DFT results

A Ni-for-Sb substitution (Ni<sub>Sb</sub>) (5-fold site) in stibnite Sb<sub>2</sub>S<sub>3</sub> [Pnma, no. 62] (1 out of 16) was studied in DD-r²SCANH, where its theoretical widest gap in the density of states around E<sub>F</sub> equals 0.601 eV, its theoretical occupied-unoccupied gap equals 0.601 eV, its total spin moment per cell equals 1 Bohr magnetons and its maximum local spin moment equals 0.802 Bohr magnetons. In the lab, undoped Sb2S3 (orthorhombic stibnite, Pnma) shows a band gap of 1.7 eV (single crystal, optical absorption).